| compound | symmetry | system | functional | calculated E_gap [eV] | measured |
|---|---|---|---|---|---|
| RuCuLiF6 | C2 | - | HSE06 | 2.2 | - |
| TiZrBa2O6 | P4mm | - | HSE06 | 4.0 | TiZrBa2O6 (alloy, Pm-3m): band gap 3.3 eV (diffuse reflectance) |
| NbLi4Se2Br3 | P-6m2 | - | HSE06+D3 | 1.3 | - |
| Li3AuS2 | P42/mcm | start: r²SCAN | GW (G0W0@r2SCAN) | 3.3 | - |